## MoS2, two-dimensional (2D) nanosheet
r2SCAN+rVV10+SOC results
lowest zone-centre optic mode frequency (negative when imaginary): 285.3 1/cm

## hcp Mo
MACE-MPA-0 (machine-learned potential) results
remark: without LO-TO splitting
highest phonon wavenumber at q = 0 (without LO–TO splitting): 218 1/cm

## tetragonal scheelite BiO4V (space group No. 88), initial space group I41/a
PBE results
lowest zone-centre optic mode frequency (negative when imaginary): 56.83 1/cm

## Se (space group P3121)
PET-OMat-S+D3(BJ) (machine-learned potential) results
G_VRH: 14.79 GPa
VRH-averaged elastic modulus E: 37.08 GPa
elastic modulus C11: 34.61 GPa
elastic modulus C12: 10.22 GPa
elastic modulus C13: 22.34 GPa
elastic modulus C33: 70.63 GPa
experimental value: shear modulus 6.46 GPa (gray), Young's modulus 24 GPa, C11 18.6 GPa (trigonal, single crystal, 298 K), C12 7.1 GPa (hexagonal, single crystal, 300 K), C13 20.2 GPa (single crystal), C33 76.1 GPa (trigonal, single crystal, 298 K)

## Cl2Cu (space group No. 225)
PBE+D4 results
volume per atom: 18.9 Å^3/atom
experimental value: Cl2Cu (C2/m): volume 21.92 Å³/atom (diffraction)

## FeCoF4 (space group Cmmm)
PBE results
volume per atom: 12.2 Å^3/atom

## KTaO3 (space group Cmcm)
r2SCAN+rVV10 results
remark: doubtful: it includes the strain energy of another functional's geometry
formation energy: -2.68 eV atom⁻¹
experimental value: KTaO3 (perovskite, Pm-3m): formation enthalpy -1408 kJ/mol (powder, calorimetry)

## α-CsPbI3 (space group Pm-3m)
AM05 results
calculated VBM–CBM gap: 1.35 eV

## GeHfO8SiSn (space group No. 47)
MACE-MPA-0 (machine-learned potential) results
volume per atom: 10.9 Å^3/atom

## Ge4PdPt3 (space group No. 6), biaxially strained by +2.25% in the (010) plane, cell otherwise fixed
PET-OMAD-S (machine-learned potential) results
E_strained − E_unstrained: 15.63 meV per atom
average in-plane normal stress (+ tensile, − compressive): 6.573 GPa

## Br2NbSe2 (space group No. 12), (001) in-plane biaxial strain of +2.4%
r2SCAN+D3(BJ)-ATM results
remark: doubtful
relative permittivity ε_r (electronic contribution, averaged over directions): 6.483
polarization-averaged long-wavelength refractive index: 2.546

## rock-salt AlN, under 10 GPa pressure
MEAM (force field) results
G_VRH: 249.6 GPa
VRH-averaged elastic modulus E: 597.1 GPa
H − H_WZ: -47.38 meV per atom
experimental value: AlN (P63mc) at ambient pressure: shear modulus 127 GPa (ceramic), Young's modulus 345 GPa (298 K)

## Al3In (space group Pm-3m), +1.5% biaxial strain in the (111) plane
MACE-MPA-0 (machine-learned potential) results
volume per atom: 19.1 Å^3/atom

## Zn3PAs (space group Cmme)
MACE-MPA-0 (machine-learned potential) results
G_VRH: 16.17 GPa
VRH-averaged elastic modulus E: 45.04 GPa
Poisson's ratio from the Hill-averaged bulk and shear moduli: 0.393
longitudinal sound velocity v_l (polycrystalline): 4.249 km/s
transverse elastic wave velocity in the polycrystal: 1.786 km/s
elastic Debye temperature θ_D: 222.3 K

## NiAgCu2In2 (space group P-6m2), at 1.5 GPa
rVV10 results
density of states within about 0.2 eV of the Fermi energy: 0.321 states/eV per atom

## MoO6Se (space group No. 123)
LDA results
lowest zone-centre optic mode frequency (negative when imaginary): -237.8 1/cm